Calculated properties

According to r²SCAN, ZnCuScP2 (P-3m1, trigonal) has a net magnetic moment of 0.0 μB/atom.
Experiment gives AlOCl (Pmmn) a volume of 16.71 Å³/atom (diffraction). According to vdW-DF-cx, AlOCl (Pmmn, orthorhombic) has a volume of 15 Å³/atom.
At the r²SCAN level, Al4Mo2Sm (I4/mmm, tetragonal) shows a formation energy of -0.4 eV/atom.
According to r2SCAN+rVV10, In3YCl6 (R-3, rhombohedral) has a calculated band gap of 3.2 eV.
At the r2SCANh level, RuCa2H4 (P42/mnm, tetragonal) shows a calculated band gap of 1.8 eV.
According to r²SCAN, K2Sn2S5 (C2/c) has a net magnetic moment of 0.0 μB/atom.
According to r²SCAN, Nb3Mo4N5 (P-6m2) has a formation energy of -0.8 eV/atom.
Experimentally, MgGeO3 (R-3) has a density of 4.97 g/cm³ (ilmenite). Experimentally, MgGeO3 (Pbca) has an optical gap of 5.68 eV (polycrystal, 295 K, diffuse reflectance). According to r2SCANh, MgGeO3 ilmenite has a calculated least direct gap of 6.06 eV, a density of 5.01 g/cm³ and an energy above competing phases of 9 meV/atom.
At the r²SCAN level, LaYIr3Si (R-3m) shows a shear modulus of 56 GPa and a Young's modulus of 152 GPa.
Measurements on EuNi12B6 (R-3m) find a volume of 10.27 Å³/atom (diffraction). At the r²SCAN level, EuNi12B6 (R-3m) shows a volume of 10 Å³/atom.
At the r2SCAN+U+rVV10 level, Fe2Cs7Cl11 (C2/m, monoclinic) shows a density of 3.77 g/cm³.
At the GGA-PBE level, W2Mn3O12 (P-3, trigonal) shows a net magnetic moment of 0.2 μB/atom.
At the r²SCAN level, SmLaSb (P4/nmm, tetragonal) shows a volume of 32 Å³/atom.
According to r2SCANh, AuLi5O4 (C2/m, monoclinic) has a net magnetic moment of 0.0 μB/atom.
Experimentally, LiYF4 (I41/a) has a band gap of 10.3 eV (scheelite, single crystal). According to r²SCAN, LiYF4 (I41/a) has a calculated least direct gap of 8.96 eV.
Measurements on Cr2F5 (C2/c) find a volume of 12.85 Å³/atom (diffraction). At the r²SCAN level, Cr2F5 (C2/c, monoclinic) shows a volume of 13 Å³/atom.
At the r²SCAN level, Pd2NiTi (Cmcm, orthorhombic) (NM calculation) shows a formation energy of -0.5 eV/atom.
At the r2SCAN+U+rVV10 level, CrScF5 (P-1, triclinic) shows a formation energy of -3.6 eV/atom.
At the r²SCAN level, Tc2LaLiO6 (Pmc21, orthorhombic) shows a volume of 12 Å³/atom.
At the GGA-PBE level, Zn2CuLa (Cmcm, orthorhombic) shows a formation energy of -0.3 eV/atom.
At the r²SCAN level, ZrHfSi2Se2 (P4/nmm, tetragonal) shows a volume of 19 Å³/atom.
At the a study of an altermagnet's splitting in HSE06 (with r2SCAN+rVV10's k-mesh correction) level, WNa3Cl6 (P21/c, monoclinic) shows a mean altermagnetic splitting in HSE06 of 0.003 eV.
Measurements on MoPbO4 (I41/a) find a volume of 14.90 Å³/atom (diffraction). At the r²SCAN level, wulfenite (MoPbO4) shows a volume of 15 Å³/atom.
According to r²SCAN, Li2Ag2IrO4 (P42/m) has a formation energy of -0.9 eV/atom.